Relaxed structures from a DFT study of Mo on Ge's site in GeTe (R3m)

They can include metastable forms and reference structures, such as a clean host or a free molecule. Learned potentials proposed many of the starting structures, and made any amorphous part.

A periodic cell (Ge24MoTe25, charge +4), relaxed in r2SCAN+rVV10:
50
Lattice="0 0 -10.8076 10.4285 6.0209 -3.6025 0 -12.0418 -3.6025" pbc="T T T"
Ge 8.354 -4.858 -14.404
Ge 10.414 -1.197 -14.403
Te 0.03 -9.812 -13.253
Te 8.568 4.943 -13.142
Te 2.103 -6.071 -12.962
Te 6.306 1.222 -12.969
Te 6.306 -6.035 -12.917
Te 4.216 -2.456 -12.949
Te 8.375 -2.434 -12.906
Ge 2.027 -3.67 -10.868
Ge 6.143 -3.588 -10.941
Ge 4.186 0.057 -10.871
Ge 4.142 -7.233 -10.811
Ge 10.425 -3.594 -10.825
Ge 8.281 0.003 -10.843
Ge 6.217 3.585 -10.849
Ge 10.403 3.639 -10.804
Te 1.948 -1.098 -9.652
Te 4.166 -4.795 -9.37
Te 6.225 -1.171 -9.359
Te 4.195 2.419 -9.36
Te 2.081 -8.466 -9.298
Te 0.022 -4.824 -9.326
Te 10.415 -1.147 -9.346
Te 8.359 2.454 -9.316
Te 8.432 -4.844 -9.222
Ge 8.268 -2.437 -7.263
Ge 10.398 1.096 -7.329
Ge 2.066 -6.013 -7.222
Ge 6.282 -6.007 -7.247
Ge 4.177 -2.429 -7.197
Ge 2.026 1.163 -7.191
Ge 6.24 1.177 -7.209
Ge 8.316 4.799 -7.231
Te 4.218 -7.196 -5.766
Te 8.36 -0.016 -5.765
Te 2.085 -3.579 -5.702
Te 6.267 -3.596 -5.72
Te 0.001 -0.005 -5.657
Te 4.142 0.008 -5.692
Te 6.269 3.617 -5.707
Ge 2.15 -8.448 -3.67
Ge 4.246 2.447 -3.723
Ge 4.145 -4.879 -3.641
Ge 2.099 -1.221 -3.622
Ge 6.257 -1.232 -3.615
Ge 8.364 2.414 -3.644
Te 2.042 1.175 -2.095
Te 0.021 -2.325 -2.022
Mo 0.022 0.013 -0.413

A periodic cell (Ge24MoTe25, charge +2, atomic moments summing to 1.9 μB), relaxed in r2SCAN+rVV10:
50
Lattice="0 0 -10.8076 10.4285 6.0209 -3.6025 0 -12.0418 -3.6025" pbc="T T T"
Ge 8.329 -4.845 -14.426
Ge 10.396 -1.179 -14.403
Te 0.037 -9.749 -13.142
Te 8.477 4.89 -13.055
Te 4.215 -2.411 -12.951
Te 6.307 1.236 -12.963
Te 2.116 -6.052 -12.947
Te 6.293 -6.027 -12.911
Te 8.363 -2.399 -12.912
Ge 2.037 -3.652 -10.859
Ge 6.129 -3.587 -10.921
Ge 10.401 -3.613 -10.865
Ge 4.164 0 -10.873
Ge 4.137 -7.254 -10.841
Ge 8.3 -0.005 -10.844
Ge 6.246 3.6 -10.849
Ge 10.402 3.617 -10.825
Te 2.009 -1.125 -9.545
Te 4.176 -4.797 -9.365
Te 4.206 2.424 -9.366
Te 2.1 -8.439 -9.315
Te 0.031 -4.811 -9.327
Te 8.437 -4.823 -9.278
Te 6.252 -1.171 -9.344
Te 8.362 2.438 -9.308
Ge 6.259 -6.033 -7.255
Ge 8.29 -2.439 -7.252
Ge 10.392 1.079 -7.312
Ge 2.08 -6.021 -7.234
Ge 4.184 -2.452 -7.199
Ge 2.052 1.179 -7.217
Ge 6.223 1.184 -7.242
Ge 8.318 4.801 -7.245
Te 4.23 -7.203 -5.757
Te 8.365 -0.009 -5.758
Te 0.027 -7.188 -5.744
Te 2.108 -3.602 -5.711
Te 6.281 -3.596 -5.723
Te 0.016 0.008 -5.7
Te 4.178 0.013 -5.712
Te 6.27 3.618 -5.705
Mo 10.424 6.016 -3.949
Ge 2.086 -8.444 -3.667
Ge 2.068 -1.227 -3.666
Ge 4.223 2.434 -3.7
Ge 8.336 2.408 -3.653
Ge 4.145 -4.86 -3.642
Ge 6.254 -1.218 -3.629
Te 0.043 -2.325 -2.077
Te 2.026 1.168 -2.122

A periodic cell (Ge24MoTe25, atomic moments summing to 1.8 μB), relaxed in r2SCAN+rVV10:
50
Lattice="0 0 -10.8076 10.4285 6.0209 -3.6025 0 -12.0418 -3.6025" pbc="T T T"
Ge 8.329 -4.874 -14.452
Ge 10.394 -1.171 -14.43
Te 0.054 -9.736 -13.095
Te 8.445 4.872 -13.051
Te 2.114 -6.04 -12.967
Te 6.274 -6.026 -12.933
Te 4.207 -2.411 -12.941
Te 8.363 -2.417 -12.938
Te 6.282 1.203 -12.945
Ge 4.149 -7.261 -10.855
Ge 10.416 -3.592 -10.903
Ge 4.173 -0.008 -10.885
Ge 8.311 0 -10.874
Ge 10.375 3.627 -10.852
Ge 2.081 -3.606 -10.838
Ge 6.202 -3.609 -10.839
Ge 6.256 3.606 -10.839
Te 2.028 -1.114 -9.493
Te 0.015 -4.807 -9.351
Te 6.256 -1.175 -9.365
Te 2.102 -8.435 -9.316
Te 4.192 -4.797 -9.321
Te 8.473 -4.849 -9.298
Te 4.215 2.43 -9.335
Te 8.351 2.421 -9.328
Ge 6.247 -6.082 -7.253
Ge 2.095 1.205 -7.256
Ge 6.22 1.196 -7.255
Ge 8.333 4.808 -7.276
Ge 2.062 -6.019 -7.237
Ge 4.191 -2.458 -7.227
Ge 8.349 -2.427 -7.237
Ge 10.407 1.158 -7.23
Te 0.02 -7.197 -5.733
Te 4.186 -7.21 -5.739
Te 2.094 -3.595 -5.739
Te 6.278 -3.613 -5.748
Te 0.026 0.012 -5.733
Te 4.181 0.012 -5.713
Te 8.373 0.001 -5.723
Te 6.265 3.613 -5.729
Mo 10.392 5.997 -3.823
Ge 2.082 -8.427 -3.681
Ge 4.156 -4.849 -3.673
Ge 2.098 -1.229 -3.705
Ge 4.15 2.392 -3.655
Ge 8.29 2.424 -3.651
Ge 6.251 -1.233 -3.633
Te 0.043 -2.279 -2.097
Te 1.958 1.125 -2.119

A periodic cell (Ge24MoTe25, charge +1, atomic moments summing to 2.5 μB), relaxed in r2SCAN+rVV10:
50
Lattice="0 0 -10.8076 10.4285 6.0209 -3.6025 0 -12.0418 -3.6025" pbc="T T T"
Ge 8.322 -4.853 -14.436
Ge 10.387 -1.171 -14.426
Te 0.044 -9.737 -13.111
Te 2.109 -6.05 -12.96
Te 6.301 1.225 -12.961
Te 8.468 4.887 -13.042
Te 6.27 -6.026 -12.93
Te 4.209 -2.413 -12.934
Te 8.361 -2.405 -12.924
Ge 2.066 -3.623 -10.855
Ge 6.145 -3.574 -10.884
Ge 10.402 -3.619 -10.861
Ge 4.168 -0.002 -10.869
Ge 8.307 -0.005 -10.861
Ge 4.144 -7.263 -10.841
Ge 6.242 3.599 -10.832
Ge 10.389 3.614 -10.837
Te 2.021 -1.125 -9.512
Te 6.249 -1.177 -9.357
Te 2.102 -8.436 -9.312
Te 0.025 -4.814 -9.342
Te 4.178 -4.788 -9.333
Te 8.427 -4.849 -9.295
Te 4.207 2.425 -9.328
Te 8.349 2.42 -9.325
Ge 8.33 -2.433 -7.252
Ge 10.412 1.084 -7.28
Ge 8.324 4.803 -7.278
Ge 2.077 -6.019 -7.233
Ge 6.254 -6.027 -7.25
Ge 4.185 -2.466 -7.225
Ge 2.077 1.195 -7.227
Ge 6.217 1.192 -7.242
Te 4.213 -7.204 -5.758
Te 0.02 -7.194 -5.725
Te 2.101 -3.601 -5.725
Te 6.274 -3.597 -5.736
Te 0.014 0.007 -5.714
Te 4.18 0.013 -5.711
Te 8.375 -0.015 -5.734
Te 6.26 3.61 -5.717
Ge 2.087 -8.438 -3.665
Ge 4.149 -4.852 -3.661
Ge 2.066 -1.225 -3.661
Ge 4.231 2.438 -3.724
Ge 6.257 -1.218 -3.627
Ge 8.339 2.402 -3.65
Te 0.017 -2.323 -2.093
Te 2.02 1.164 -2.125
Mo 0.004 -0.001 -0.327

A periodic cell (Ge24MoTe25, charge +3, atomic moments summing to 1.2 μB), relaxed in r2SCAN+rVV10:
50
Lattice="0 0 -10.8076 10.4285 6.0209 -3.6025 0 -12.0418 -3.6025" pbc="T T T"
Ge 8.332 -4.85 -14.405
Ge 10.399 -1.181 -14.411
Te 0.029 -9.758 -13.15
Te 8.493 4.895 -13.064
Te 4.219 -2.432 -12.953
Te 6.307 1.227 -12.97
Te 2.114 -6.064 -12.947
Te 6.289 -6.037 -12.916
Te 8.37 -2.413 -12.921
Ge 2.035 -3.658 -10.868
Ge 6.125 -3.566 -10.921
Ge 4.159 0.022 -10.864
Ge 4.143 -7.232 -10.822
Ge 10.417 -3.599 -10.849
Ge 8.283 -0.006 -10.841
Ge 6.209 3.583 -10.836
Ge 10.402 3.626 -10.811
Te 1.994 -1.132 -9.561
Te 4.176 -4.792 -9.372
Te 4.183 2.41 -9.354
Te 2.093 -8.45 -9.321
Te 0.032 -4.81 -9.334
Te 8.431 -4.825 -9.277
Te 6.238 -1.158 -9.348
Te 8.357 2.446 -9.322
Ge 6.284 -6.018 -7.25
Ge 8.297 -2.439 -7.254
Ge 10.404 1.072 -7.308
Ge 2.072 -6.01 -7.231
Ge 4.195 -2.447 -7.204
Ge 2.037 1.172 -7.203
Ge 6.238 1.177 -7.225
Ge 8.329 4.806 -7.235
Te 4.227 -7.191 -5.77
Te 8.367 -0.012 -5.763
Te 0.011 -7.172 -5.75
Te 2.104 -3.588 -5.725
Te 6.288 -3.594 -5.726
Te 0.012 0.002 -5.68
Te 4.171 0.013 -5.721
Te 6.268 3.616 -5.712
Ge 2.092 -8.456 -3.656
Ge 2.083 -1.226 -3.654
Ge 4.247 2.446 -3.72
Ge 8.354 2.412 -3.653
Ge 4.136 -4.873 -3.636
Ge 6.256 -1.229 -3.626
Te 0.042 -2.336 -2.084
Te 2.029 1.166 -2.126
Mo 0.002 -0.003 -0.357

A periodic cell (Ge49MoTe50, atomic moments summing to 1.8 μB), relaxed in r2SCAN+rVV10:
100
Lattice="10.4285 -6.0209 -7.205 0 12.0418 -7.205 10.4285 6.0209 7.205" pbc="T T T"
Ge 10.435 3.587 -10.899
Ge 8.353 7.16 -10.886
Ge 12.516 7.162 -10.884
Te 10.429 -1.147 -9.429
Te 8.345 2.474 -9.401
Te 12.511 2.473 -9.402
Te 6.257 6.074 -9.396
Te 10.429 6.085 -9.384
Te 14.602 6.075 -9.395
Te 4.172 9.702 -9.393
Te 8.336 9.676 -9.371
Te 12.522 9.677 -9.37
Te 16.687 9.702 -9.392
Ge 10.436 1.122 -7.285
Ge 8.348 4.748 -7.269
Ge 12.519 4.746 -7.266
Ge 6.27 8.387 -7.264
Ge 14.604 8.389 -7.266
Ge 4.159 11.962 -7.262
Ge 16.709 11.967 -7.267
Ge 10.434 8.359 -7.248
Ge 8.339 11.991 -7.23
Ge 12.53 11.993 -7.233
Te 10.427 -3.661 -5.945
Te 1.984 10.95 -5.884
Te 18.871 10.951 -5.884
Te 8.35 0.022 -5.806
Te 12.508 0.02 -5.804
Te 6.234 3.647 -5.778
Te 10.428 3.648 -5.797
Te 14.624 3.647 -5.776
Te 4.168 7.288 -5.803
Te 8.34 7.27 -5.784
Te 12.521 7.271 -5.785
Te 16.694 7.287 -5.803
Te 6.237 10.895 -5.773
Te 14.622 10.899 -5.776
Te 10.431 10.901 -5.735
Ge 6.272 -1.27 -3.657
Ge 14.598 -1.27 -3.657
Ge 8.333 2.358 -3.65
Ge 12.533 2.359 -3.651
Ge 2.091 5.973 -3.676
Ge 6.248 5.969 -3.65
Ge 10.435 5.96 -3.671
Ge 14.621 5.971 -3.653
Ge 18.782 5.974 -3.678
Ge 4.172 9.595 -3.673
Ge 16.697 9.595 -3.674
Ge 10.436 13.12 -3.669
Ge 6.258 13.199 -3.673
Ge 14.612 13.199 -3.675
Ge 10.435 -1.215 -3.596
Ge 4.172 2.333 -3.63
Ge 16.694 2.337 -3.631
Ge 8.351 9.57 -3.648
Ge 12.521 9.57 -3.648
Te 1.89 1.204 -2.169
Te 18.966 1.205 -2.167
Te 6.255 1.257 -2.168
Te 10.427 1.254 -2.188
Te 14.603 1.26 -2.17
Te 4.164 4.856 -2.189
Te 8.339 4.865 -2.196
Te 12.521 4.865 -2.197
Te 16.694 4.856 -2.19
Te 6.235 8.485 -2.175
Te 10.431 8.474 -2.172
Te 14.627 8.486 -2.175
Te 8.343 12.091 -2.187
Te 12.518 12.091 -2.187
Te 10.429 15.825 -2.12
Ge 2.098 3.567 -0.075
Ge 6.244 3.552 -0.061
Ge 14.626 3.555 -0.063
Ge 18.77 3.571 -0.08
Ge 4.181 7.168 -0.051
Ge 8.333 7.178 -0.062
Ge 12.538 7.178 -0.06
Ge 16.688 7.172 -0.051
Ge 6.262 10.779 -0.069
Ge 10.437 10.784 -0.074
Ge 14.609 10.778 -0.072
Ge 8.353 14.414 -0.053
Ge 12.519 14.416 -0.052
Ge 10.437 3.562 -0.044
Te 4.166 2.459 1.42
Te 8.334 2.473 1.414
Te 12.527 2.474 1.415
Te 16.691 2.461 1.417
Te 6.263 6.076 1.431
Te 10.43 6.09 1.404
Te 14.595 6.077 1.433
Te 8.351 9.68 1.418
Te 12.509 9.679 1.419
Te 10.431 13.3 1.419
Ge 10.433 8.423 3.385
Ge 8.346 4.778 3.536
Ge 12.524 4.776 3.537
Mo 10.43 6.025 6.931

A periodic cell (Ge49MoTe50, charge +1, atomic moments summing to 2.5 μB), relaxed in r2SCAN+rVV10:
100
Lattice="10.4285 -6.0209 -7.205 0 12.0418 -7.205 10.4285 6.0209 7.205" pbc="T T T"
Ge 10.437 3.595 -10.896
Ge 8.351 7.172 -10.885
Ge 12.525 7.171 -10.88
Te 10.435 -1.143 -9.416
Te 8.349 2.473 -9.401
Te 12.512 2.472 -9.403
Te 6.266 6.07 -9.398
Te 10.432 6.085 -9.384
Te 14.599 6.073 -9.395
Te 4.187 9.693 -9.397
Te 8.339 9.674 -9.371
Te 12.529 9.677 -9.369
Te 16.677 9.689 -9.396
Ge 10.436 1.127 -7.285
Ge 8.367 4.758 -7.268
Ge 12.502 4.758 -7.265
Ge 6.268 8.38 -7.271
Ge 10.44 8.354 -7.254
Ge 14.61 8.381 -7.27
Ge 8.341 11.989 -7.229
Ge 12.536 11.992 -7.23
Te 10.434 -3.653 -5.987
Te 1.97 10.953 -5.912
Te 18.892 10.952 -5.909
Te 8.353 0.023 -5.803
Te 12.51 0.025 -5.805
Te 6.241 3.648 -5.779
Te 10.429 3.645 -5.797
Te 14.626 3.648 -5.776
Te 4.159 7.288 -5.802
Te 8.347 7.267 -5.792
Te 12.523 7.267 -5.79
Te 16.708 7.286 -5.803
Te 6.236 10.891 -5.778
Te 14.63 10.894 -5.78
Te 10.434 10.895 -5.743
Ge 6.283 -1.271 -3.661
Ge 14.593 -1.27 -3.662
Ge 4.273 2.389 -3.687
Ge 16.595 2.396 -3.696
Ge 2.097 5.981 -3.676
Ge 6.276 5.98 -3.654
Ge 10.44 5.961 -3.667
Ge 14.608 5.985 -3.654
Ge 18.783 5.979 -3.674
Ge 4.186 9.59 -3.664
Ge 8.355 9.562 -3.652
Ge 16.689 9.59 -3.664
Ge 10.44 13.091 -3.693
Ge 6.261 13.196 -3.667
Ge 14.615 13.2 -3.67
Ge 10.44 -1.217 -3.597
Ge 8.354 2.361 -3.643
Ge 12.518 2.362 -3.643
Ge 12.524 9.561 -3.65
Te 2.004 1.212 -2.167
Te 10.43 1.242 -2.18
Te 18.858 1.21 -2.166
Te 6.274 1.257 -2.177
Te 14.592 1.262 -2.179
Te 4.184 4.87 -2.204
Te 8.353 4.86 -2.193
Te 12.521 4.86 -2.195
Te 16.681 4.868 -2.201
Te 6.247 8.476 -2.172
Te 10.433 8.468 -2.177
Te 14.623 8.482 -2.171
Te 8.35 12.083 -2.199
Te 12.52 12.084 -2.197
Te 10.431 15.812 -2.132
Ge 4.186 -0.051 -0.06
Ge 16.69 -0.048 -0.066
Ge 2.117 3.594 -0.086
Ge 6.255 3.558 -0.06
Ge 14.624 3.556 -0.06
Ge 18.762 3.591 -0.09
Ge 4.181 7.17 -0.051
Ge 10.438 10.788 -0.061
Ge 8.365 14.407 -0.067
Ge 12.514 14.41 -0.066
Ge 10.441 3.568 -0.032
Ge 8.346 7.167 -0.046
Ge 12.529 7.17 -0.045
Ge 16.696 7.172 -0.049
Ge 6.276 10.786 -0.05
Ge 14.601 10.784 -0.048
Te 4.166 2.468 1.417
Te 8.337 2.468 1.42
Te 12.532 2.47 1.42
Te 16.699 2.467 1.412
Te 6.261 6.071 1.429
Te 10.433 6.068 1.426
Te 14.604 6.07 1.431
Te 8.359 9.673 1.422
Te 12.506 9.672 1.427
Te 10.433 13.301 1.417
Ge 8.33 4.761 3.533
Ge 12.544 4.76 3.535
Ge 10.435 8.389 3.503
Mo 10.429 6.061 6.832

A periodic cell (Ge49MoTe50, atomic moments summing to 1.9 μB), relaxed in r2SCAN+rVV10 with forces of up to 0.11 eV/Å left:
100
Lattice="10.4285 -6.0209 -7.205 0 12.0418 -7.205 10.4285 6.0209 7.205" pbc="T T T"
Ge 10.431 3.626 -10.882
Ge 8.355 7.216 -10.874
Ge 12.507 7.216 -10.872
Te 10.433 -1.202 -9.417
Te 8.352 2.418 -9.398
Te 12.513 2.418 -9.399
Te 6.26 6.02 -9.393
Te 10.431 6.021 -9.382
Te 14.603 6.02 -9.393
Te 4.171 9.633 -9.407
Te 8.347 9.629 -9.396
Te 12.518 9.631 -9.395
Te 16.691 9.633 -9.407
Ge 10.431 1.196 -7.265
Ge 6.252 8.437 -7.265
Ge 10.431 8.414 -7.251
Ge 14.612 8.438 -7.263
Ge 8.334 4.804 -7.25
Ge 12.531 4.805 -7.249
Te 10.433 -3.752 -5.912
Te 1.983 10.899 -5.918
Te 18.88 10.897 -5.918
Te 8.35 -0.025 -5.797
Te 12.514 -0.022 -5.796
Te 6.229 3.598 -5.761
Te 10.433 3.606 -5.793
Te 14.636 3.598 -5.761
Te 4.163 7.238 -5.805
Te 8.341 7.221 -5.799
Te 12.524 7.223 -5.797
Te 16.703 7.239 -5.803
Te 6.246 10.845 -5.798
Te 14.62 10.846 -5.796
Te 10.433 10.869 -5.758
Ge 6.262 -1.211 -3.657
Ge 14.601 -1.208 -3.658
Ge 2.079 6.035 -3.661
Ge 10.432 6.026 -3.66
Ge 18.786 6.036 -3.66
Ge 4.181 9.636 -3.66
Ge 8.341 9.63 -3.653
Ge 16.682 9.636 -3.658
Ge 6.246 13.245 -3.662
Ge 10.432 13.169 -3.666
Ge 14.617 13.246 -3.662
Ge 10.432 -1.186 -3.645
Ge 4.178 2.412 -3.63
Ge 8.336 2.413 -3.647
Ge 12.529 2.415 -3.647
Ge 16.686 2.414 -3.63
Ge 6.25 6.022 -3.65
Ge 14.615 6.021 -3.65
Ge 12.525 9.63 -3.65
Te 1.927 1.14 -2.153
Te 18.936 1.142 -2.154
Te 6.253 1.202 -2.183
Te 10.434 1.199 -2.187
Te 14.612 1.204 -2.183
Te 4.169 4.814 -2.187
Te 8.342 4.82 -2.194
Te 12.524 4.821 -2.194
Te 16.697 4.815 -2.186
Te 6.246 8.434 -2.192
Te 10.433 8.431 -2.191
Te 14.621 8.433 -2.189
Te 8.347 12.034 -2.189
Te 12.517 12.035 -2.188
Te 10.431 15.766 -2.15
Ge 4.165 -0.015 -0.061
Ge 16.698 -0.015 -0.062
Ge 2.085 3.608 -0.058
Ge 6.247 3.612 -0.054
Ge 14.615 3.612 -0.055
Ge 18.779 3.605 -0.057
Ge 8.343 7.237 -0.053
Ge 12.519 7.236 -0.053
Ge 6.269 10.842 -0.051
Ge 14.596 10.841 -0.051
Ge 10.432 10.855 -0.064
Ge 8.344 14.459 -0.061
Ge 12.52 14.459 -0.062
Ge 8.343 0.018 -0.038
Ge 12.522 0.019 -0.038
Ge 10.431 3.614 -0.049
Ge 4.182 7.218 -0.04
Ge 16.682 7.217 -0.039
Te 4.173 2.401 1.412
Te 8.344 2.425 1.42
Te 12.519 2.426 1.418
Te 16.689 2.401 1.411
Te 6.271 6.016 1.42
Te 10.431 6.027 1.399
Te 14.593 6.015 1.42
Te 8.358 9.637 1.419
Te 12.507 9.636 1.418
Te 10.433 13.25 1.407
Ge 8.341 4.816 3.524
Ge 12.522 4.815 3.524
Ge 10.432 8.474 3.458
Mo 10.431 5.993 6.884

A periodic cell (Ge49MoTe50, charge +1, atomic moments summing to 2.5 μB), relaxed in r2SCAN+rVV10:
100
Lattice="10.4285 -6.0209 -7.205 0 12.0418 -7.205 10.4285 6.0209 7.205" pbc="T T T"
Ge 10.431 3.613 -10.876
Ge 8.361 7.231 -10.873
Ge 12.508 7.232 -10.874
Te 10.435 -1.192 -9.403
Te 8.356 2.408 -9.397
Te 12.512 2.408 -9.4
Te 6.271 6.021 -9.398
Te 10.435 6.025 -9.385
Te 14.602 6.018 -9.4
Te 4.183 9.634 -9.41
Te 8.353 9.635 -9.391
Te 12.514 9.639 -9.395
Te 16.691 9.634 -9.411
Ge 10.435 1.198 -7.266
Ge 8.354 4.815 -7.255
Ge 12.518 4.817 -7.255
Ge 6.255 8.428 -7.269
Ge 10.436 8.398 -7.257
Ge 14.615 8.432 -7.272
Te 10.433 -3.741 -5.922
Te 1.988 10.899 -5.933
Te 18.89 10.905 -5.936
Te 8.356 -0.019 -5.796
Te 12.517 -0.019 -5.793
Te 6.24 3.599 -5.765
Te 10.436 3.606 -5.8
Te 14.631 3.601 -5.771
Te 4.161 7.243 -5.8
Te 8.344 7.217 -5.801
Te 12.529 7.217 -5.799
Te 16.705 7.24 -5.802
Te 6.245 10.841 -5.8
Te 14.629 10.843 -5.802
Te 10.434 10.864 -5.765
Ge 6.273 -1.213 -3.666
Ge 14.598 -1.215 -3.664
Ge 4.252 2.453 -3.673
Ge 16.618 2.455 -3.671
Ge 2.089 6.026 -3.664
Ge 10.433 6.023 -3.659
Ge 18.781 6.029 -3.661
Ge 4.185 9.626 -3.653
Ge 8.343 9.619 -3.652
Ge 12.531 9.622 -3.652
Ge 16.685 9.63 -3.656
Ge 10.436 13.125 -3.712
Ge 6.249 13.244 -3.665
Ge 14.623 13.24 -3.663
Ge 10.432 -1.178 -3.65
Ge 8.356 2.42 -3.642
Ge 12.515 2.423 -3.643
Ge 6.264 6.034 -3.65
Ge 14.606 6.029 -3.648
Te 6.266 1.208 -2.196
Te 10.44 1.2 -2.178
Te 14.603 1.205 -2.194
Te 4.184 4.816 -2.192
Te 8.345 4.821 -2.191
Te 12.522 4.826 -2.191
Te 16.689 4.817 -2.192
Te 6.248 8.434 -2.19
Te 10.439 8.427 -2.195
Te 14.627 8.432 -2.187
Te 8.352 12.028 -2.203
Te 12.521 12.03 -2.204
Te 2.011 1.152 -2.146
Te 18.862 1.152 -2.144
Te 10.435 15.76 -2.143
Ge 4.185 0.005 -0.063
Ge 16.688 0.002 -0.063
Ge 2.096 3.618 -0.056
Ge 14.613 3.614 -0.053
Ge 18.771 3.621 -0.058
Ge 10.436 10.853 -0.058
Ge 8.348 14.455 -0.07
Ge 12.519 14.453 -0.069
Ge 8.342 0.017 -0.036
Ge 12.528 0.014 -0.035
Ge 6.257 3.611 -0.049
Ge 10.436 3.623 -0.039
Ge 4.181 7.217 -0.041
Ge 8.35 7.232 -0.045
Ge 12.517 7.231 -0.044
Ge 16.688 7.214 -0.037
Ge 6.277 10.844 -0.043
Ge 14.593 10.847 -0.041
Te 4.178 2.405 1.409
Te 8.349 2.426 1.421
Te 12.525 2.424 1.42
Te 16.693 2.404 1.409
Te 6.272 6.011 1.415
Te 10.434 6.031 1.409
Te 14.595 6.014 1.414
Te 8.365 9.636 1.413
Te 12.508 9.631 1.413
Te 10.434 13.251 1.402
Ge 8.339 4.81 3.529
Ge 12.532 4.809 3.528
Ge 10.436 8.445 3.539
Mo 10.441 6.014 6.836

A periodic cell (Ge24MoTe25, charge +1, net moment 3 μB), relaxed in HSE06:
50
Lattice="0 0 -10.8076 10.4285 6.0209 -3.6025 0 -12.0418 -3.6025" pbc="T T T"
Ge 8.328 -4.852 -14.438
Ge 10.391 -1.177 -14.423
Te 0.038 -9.745 -13.12
Te 8.478 4.889 -13.057
Te 2.103 -6.054 -12.963
Te 6.3 1.226 -12.967
Te 6.275 -6.026 -12.938
Te 4.21 -2.412 -12.934
Te 8.36 -2.408 -12.933
Ge 2.066 -3.619 -10.85
Ge 6.143 -3.568 -10.878
Ge 10.404 -3.63 -10.851
Ge 4.166 0 -10.861
Ge 8.307 -0.006 -10.854
Ge 4.145 -7.26 -10.835
Ge 6.244 3.6 -10.828
Ge 10.393 3.611 -10.836
Te 2.009 -1.121 -9.519
Te 6.242 -1.178 -9.359
Te 2.104 -8.437 -9.316
Te 8.431 -4.858 -9.294
Te 0.021 -4.816 -9.347
Te 4.178 -4.786 -9.343
Te 4.204 2.424 -9.331
Te 8.35 2.423 -9.334
Ge 10.415 1.079 -7.276
Ge 8.33 4.806 -7.268
Ge 2.08 -6.014 -7.225
Ge 6.255 -6.027 -7.242
Ge 4.18 -2.462 -7.22
Ge 8.333 -2.431 -7.249
Ge 2.077 1.198 -7.224
Ge 6.219 1.194 -7.232
Te 4.213 -7.205 -5.763
Te 0.019 -7.193 -5.731
Te 2.097 -3.599 -5.73
Te 6.272 -3.599 -5.744
Te 0.013 0.002 -5.719
Te 4.176 0.014 -5.718
Te 8.38 -0.018 -5.741
Te 6.255 3.609 -5.724
Ge 2.086 -8.442 -3.656
Ge 4.242 2.444 -3.717
Ge 4.15 -4.849 -3.65
Ge 2.062 -1.221 -3.649
Ge 6.261 -1.217 -3.623
Ge 8.339 2.403 -3.641
Te 0.012 -2.314 -2.09
Te 2.014 1.157 -2.12
Mo 0.008 0.004 -0.344

A periodic cell (Ge24MoTe25, net moment 2 μB), relaxed in HSE06:
50
Lattice="0 0 -10.8076 10.4285 6.0209 -3.6025 0 -12.0418 -3.6025" pbc="T T T"
Ge 8.332 -4.875 -14.452
Ge 10.396 -1.18 -14.43
Te 0.051 -9.751 -13.1
Te 8.465 4.881 -13.057
Te 2.11 -6.04 -12.969
Te 6.28 1.206 -12.952
Te 6.276 -6.026 -12.942
Te 4.211 -2.412 -12.943
Te 8.357 -2.418 -12.948
Ge 10.413 -3.604 -10.885
Ge 4.165 -0.018 -10.865
Ge 8.314 -0.001 -10.867
Ge 4.152 -7.257 -10.845
Ge 2.08 -3.595 -10.83
Ge 6.202 -3.61 -10.83
Ge 6.262 3.611 -10.84
Ge 10.377 3.626 -10.85
Te 2.009 -1.107 -9.497
Te 0.014 -4.808 -9.357
Te 6.257 -1.18 -9.366
Te 2.107 -8.436 -9.323
Te 8.468 -4.855 -9.31
Te 4.189 -4.796 -9.331
Te 4.212 2.43 -9.341
Te 8.351 2.422 -9.339
Ge 2.091 1.205 -7.253
Ge 8.34 4.811 -7.265
Ge 6.253 -6.078 -7.236
Ge 2.066 -6.016 -7.233
Ge 4.179 -2.457 -7.227
Ge 8.361 -2.431 -7.229
Ge 6.224 1.2 -7.244
Ge 10.407 1.157 -7.224
Te 6.276 -3.609 -5.754
Te 0.021 -7.194 -5.74
Te 4.187 -7.214 -5.749
Te 2.089 -3.599 -5.745
Te 0.025 0.009 -5.741
Te 4.179 0.015 -5.725
Te 8.376 -0.002 -5.729
Te 6.266 3.615 -5.734
Mo 10.395 6.002 -3.863
Ge 2.068 -8.431 -3.661
Ge 4.157 -4.846 -3.662
Ge 2.091 -1.227 -3.687
Ge 6.253 -1.228 -3.631
Ge 4.153 2.392 -3.643
Ge 8.294 2.428 -3.634
Te 0.035 -2.281 -2.105
Te 1.965 1.127 -2.125

A periodic cell (Ge24MoTe25, net moment 4 μB), relaxed in HSE06 with forces of up to 0.12 eV/Å left:
50
Lattice="0 0 -10.8076 10.4285 6.0209 -3.6025 0 -12.0418 -3.6025" pbc="T T T"
Ge 8.328 -4.843 -14.463
Ge 10.397 -1.204 -14.462
Te 8.458 4.879 -13.053
Te 0.034 -9.659 -13.038
Te 2.111 -6.026 -12.966
Te 8.357 -2.41 -12.951
Te 6.29 1.219 -12.965
Te 6.269 -6.018 -12.942
Te 4.206 -2.412 -12.928
Ge 6.194 -3.599 -10.862
Ge 10.389 -3.612 -10.854
Ge 4.164 -0.031 -10.851
Ge 8.326 -0.009 -10.859
Ge 10.401 3.607 -10.861
Ge 4.144 -7.264 -10.847
Ge 2.07 -3.616 -10.836
Ge 6.246 3.602 -10.824
Te 4.175 -4.8 -9.35
Te 2.08 -1.164 -9.441
Te 6.268 -1.185 -9.364
Te 2.1 -8.434 -9.326
Te 0.021 -4.819 -9.346
Te 8.413 -4.846 -9.297
Te 4.199 2.42 -9.334
Te 8.354 2.411 -9.339
Ge 4.16 -2.442 -7.254
Ge 10.412 1.141 -7.259
Ge 8.337 4.808 -7.26
Ge 2.067 -6.031 -7.242
Ge 6.247 -6.027 -7.246
Ge 8.337 -2.426 -7.233
Ge 2.076 1.194 -7.24
Ge 6.213 1.195 -7.245
Te 4.204 -7.211 -5.76
Te 0.018 -7.199 -5.723
Te 2.094 -3.605 -5.746
Te 6.27 -3.599 -5.744
Te 0.014 0.003 -5.734
Te 4.177 0.009 -5.723
Te 8.362 -0.01 -5.748
Te 6.257 3.609 -5.729
Ge 4.159 -4.833 -3.654
Ge 2.068 -1.244 -3.651
Ge 4.211 2.427 -3.699
Ge 2.058 -8.425 -3.645
Ge 6.243 -1.221 -3.639
Ge 8.335 2.396 -3.644
Te 0.012 -2.339 -2.093
Te 2.013 1.159 -2.124
Mo 0.036 0.019 -0.306
